Calculated properties

Zn2SSe (P3m1), +1.6% biaxial strain in the (0001) plane, other dimensions held; Stillinger-Weber (force field); energy relative to the unstrained cell: 6.118 meV/atom; mean in-plane stress, positive in tension: 2.774 GPa
Mg2Co5NiB2 (P4/mbm); PBE; largest spin moment on one atom: 0.770 μB
Al₇Co₄Pt (Pmmm, no. 47); SevenNet-l3i5 (machine-learned potential); volume: 15 Å³/atom
ordered PtGe₀.₅Si₀.₅ (P2₁/m, no. 11); r2SCAN; density of states within about 0.2 eV of the Fermi level: 0.227 states/eV per atom
Ti₂CaGeO₆ (Fm3̄m, no. 225), using the CaTi₂SnO₆ cell parameters; PBEsol; calculated smallest direct gap: 1.903 eV
ordered Ga₀.₅Al₀.₅Sb (P4̄m2, no. 115); CHGNet 0.3.0 (machine-learned potential); volume: 30 Å³/atom
ordered Hf₀.₂Ti₀.₈Se₂ (P3̄m1, no. 164), -1.5% equibiaxial strain in (0001); PBE+D3(BJ); strain normal to the (0001) plane: 0.692 %
2H-cadmium diiodide (P3̄m1, no. 164); PBE+D3; volume: 36 Å³/atom; vs measured: CdI2 (P3m1): volume = 35.47 Å³/atom (diffraction)